DFT results

Task: estimate the r2SCAN + SOC result for negative charge carriers (e⁻) in BiRbSiS₄ (P2₁/c).
Answer: thermoelectric power at 900 K and a carrier density of 1e+18 cm⁻³ -665 μV/K, thermoelectric power at 900 K and a carrier density of 1e+19 cm⁻³ -467 μV/K, thermoelectric power at 900 K and a carrier density of 1e+20 cm⁻³ -270 μV/K and thermoelectric power at 900 K and a carrier density of 1e+21 cm⁻³ -83 μV/K

Q: What does r2SCAN meta-GGA give for durangite (NaAlAsO₄F) (at 600 K)?
A: The intragrain lattice thermal conductivity along a for a grain size of 100 nm is 3.0 W/mK, the lattice thermal conductivity along the b axis within a single 100 nm grain is 2.9 W/mK and the lattice contribution to the thermal conductivity along c within one grain of size 100 nm is 2.4 W/mK.

Q: What does r2SCAN meta-GGA give for RhScZnO₄ (Imma)?
A: The frequency of the highest phonon mode is 667 1/cm, the highest zone-centre LO frequency is 661 1/cm, the average phonon frequency is 368 1/cm, the Debye temperature from the first moment of the phonon density of states is 706 K, the maximum phonon gap is 0 1/cm and the zero-point energy correction is 68.4 meV per atom.

Q: What does HSE06 + SOC give for negative charge carriers (e⁻) in AlGa₃N₄ (Pm)?
A: The maximum PF/τ at 300 K is 2.0 ×10¹⁰ W/(m K² s), the maximum PF/τ at 600 K is 5.5 ×10¹⁰ W/(m K² s) and the maximum PF/τ at 900 K is 9.9 ×10¹⁰ W/(m K² s).

Task: estimate the r2SCAN meta-GGA result for Ti₃FeS₆ (P3̄1c).
Answer: root-mean-square displacement of Fe along one axis at 0 K 0.059 Å, root-mean-square displacement of Ti along one axis at 0 K 0.047 Å and root-mean-square displacement of S along one axis at 0 K 0.049 Å

Q: What does r2SCAN meta-GGA give for TiGeO4 (Cmmm) (at 300 K)?
A: The intragrain lattice thermal conductivity along a for a grain size of 100 nm is 8.3 W/mK, the lattice thermal conductivity along the b axis within a single 100 nm grain is 11 W/mK and the lattice contribution to the thermal conductivity along c within one grain of size 100 nm is 19 W/mK.

Task: estimate the r2SCAN meta-GGA result for double perovskite WCa₃O₆ (remark: without LO-TO splitting).
Answer: highest Γ-point phonon frequency 812 1/cm
In experiments on it, the highest zone-centre phonon is 811 cm⁻¹ (powder, Raman).

Task: estimate the HSE06 + SOC result for NbP (I4₁md).
Answer: intrinsic electrical conductivity divided by the relaxation time at 300 K 24 ×10¹⁸ per Ω m s, intrinsic electrical conductivity divided by the relaxation time at 600 K 37 ×10¹⁸ per Ω m s and intrinsic electrical conductivity divided by the relaxation time at 900 K 52 ×10¹⁸ per Ω m s

Task: estimate the HSE06 hybrid DFT result for Sc₃YO₆ (Ia3̄).
Answer: high-frequency dielectric constant ε_∞ 3.84, index of refraction 1.96, refractive index anisotropy (Δn) 0.000, sub-bandgap reflectance 0.105 and electronic polarizability 14.7 Å³ per formula unit

Task: estimate the r2SCAN meta-GGA result for SnCaLi (P6̄m2).
Answer: energy below which phonons contribute half of the electrical resistivity at 77 K 10 meV

Task: estimate the r2SCAN meta-GGA result for TcO2 (P21/c) (at 300 K).
Answer: upper cut-off frequency enclosing 50% of the integrated spectral thermal conductivity κ(ω) for 100 nm grains 135 1/cm and upper cut-off frequency enclosing 90% of the integrated spectral thermal conductivity κ(ω) for 100 nm grains 274 1/cm

Task: estimate the HSE06 + SOC result for negative charge carriers (e⁻) in NbCuS₃ (Pnma).
Answer: maximum PF/τ at 300 K 13 ×10¹⁰ W/(m K² s), maximum PF/τ at 600 K 25 ×10¹⁰ W/(m K² s) and maximum PF/τ at 900 K 37 ×10¹⁰ W/(m K² s)